Calculated properties

[PBEsol] GaAl₂PSbAs in No. 1: formation energy = -0.32 eV per atom
[SevenNet-0 (machine-learned potential)] ordered W₀.₅Mo₀.₅N in No. 156: formation energy = -0.24 eV per atom
[AM05] NbV5Sn2 in P-4m2: formation energy = -0.11 eV per atom
[PBEsol] YLu₂ScO₆ (yttrium lutetium scandium oxide) in No. 146: formation energy = -3.55 eV per atom
[r2SCAN] 2H-TaS₂ in No. 194, 2D slab, 1 layer thick (remark: doubtful: it includes the strain energy of another functional's geometry): formation energy = -1.20 eV per atom
[PET-MAD-S 1.6 (machine-learned potential)] PbHfNP in No. 160, 2D slab, 1 layer thick (remark: doubtful: it includes the strain energy of another functional's geometry): formation energy = -0.68 eV per atom
[SevenNet-l3i5 (machine-learned potential)] MoPt2 in Immm: formation energy = -0.39 eV per atom
[r2SCAN] ordered Sr₀.₅Ca₀.₅Cd₂Sb₂ in No. 12: formation energy = -0.62 eV per atom
[r2SCAN] rutile TiO₂ in No. 136 (remark: doubtful: it includes the strain energy of another functional's geometry): formation energy = -3.36 eV per atom [measured: formation enthalpy = -943.9 kJ/mol (298 K, CODATA review of thermochemical data)]
[LDA] ZrMo₂O₈ (zirconium molybdenum oxide) in No. 164 (remark: doubtful: it includes the strain energy of another functional's geometry): formation energy = -2.62 eV per atom
[r²SCAN+D4] Bi₂Sb₄Se₃Te₆ in No. 12 (remark: doubtful: it includes the strain energy of another functional's geometry): formation energy = -0.24 eV per atom
[PET-OMat-S (machine-learned potential)] Co₃NiGeSi₃ in No. 6: formation energy = -0.43 eV per atom
[PBE+D3] ordered MgSi₀.₂₅Ge₀.₇₅N₂ in No. 1 (remark: doubtful: it includes the strain energy of another functional's geometry): formation energy = -0.79 eV per atom
[SevenNet-0 (machine-learned potential)] ordered Ge₀.₄Si₀.₆ in No. 12: formation energy = -0.02 eV per atom
[PBE] Ti₃IrSi₄ (titanium iridium silicide) in No. 6: formation energy = -0.63 eV per atom
[r2SCAN] SnPt₂S₂Se₄, 2D slab: formation energy = -0.47 eV per atom